RuW7 in Im-3m, No. 229, uniaxially strained by +0.8% along [111]; CHGNet 0.3.0 (machine-learned potential); cell volume per atom 16.0 Å³/atom
FeVBO4 in Pnma, No. 62; PBE+U; cell volume per atom 10.4 Å³/atom
Sr2TiNbO6 in I4/m, +1.5% biaxial strain in the (001) plane; DFT-PBEsol; cell volume per atom 12.6 Å³/atom
Co5Ni2SiGe3 in P-6m2, at 6 GPa; DFT (r2SCAN) (remark: doubtful); cell volume per atom 11.5 Å³/atom
BaCaF4 in R-3m; DFT-PBE; cell volume per atom 17.3 Å³/atom
copper germanium selenide in Cc, No. 9; SevenNet-l3i5 (machine-learned potential); cell volume per atom 22.3 Å³/atom [measured: volume = 21.48 Å³/atom (293 K, diffraction)]
Y2InGaO6 in P-6m2, No. 187, uniaxially strained by -1% along [11-20]; MACE-MPA-0 (machine-learned potential); cell volume per atom 13.7 Å³/atom
NaIO2F2 in Cmcm, No. 63, (010) plane strained biaxially by -1.2%; PET-MAD-S 1.6 (machine-learned potential); cell volume per atom 15.2 Å³/atom [measured: unstrained NaIO2F2 (Cmcm): volume = 15.43 Å³/atom (293 K, diffraction)]
Sn2GeSiO8 in C2, No. 5, (100) plane strained biaxially by +1.5%; DFT-PBEsol; cell volume per atom 16.1 Å³/atom
AgAuS in Pnma, No. 62; PET-OMAD-S (machine-learned potential); cell volume per atom 19.9 Å³/atom
Zr2FePt3 in R-3m, No. 166; DFT-PBEsol; cell volume per atom 16.4 Å³/atom
ordered MoS1.5Se0.5 in P-3m1, No. 164, P-3m1 ordering, 20% unlike pairs; PBE+D3(BJ); cell volume per atom 17.8 Å³/atom
Zr2CO in P4/mmm; DFT (LDA); cell volume per atom 11.9 Å³/atom
HfZrCN in Pm, No. 6, uniaxially strained by -1% along [010]; PET-OMat-S (machine-learned potential); cell volume per atom 12.3 Å³/atom
LiCaAlF6 in P-31c, -1% biaxial strain in the (0001) plane; DFT-PBE; cell volume per atom 12.0 Å³/atom [measured: unstrained LiCaAlF6 (P-31c): volume = 11.57 Å³/atom (diffraction)]
CuBeCl4 in P-4m2, No. 115; PBE+D3(BJ); cell volume per atom 20.7 Å³/atom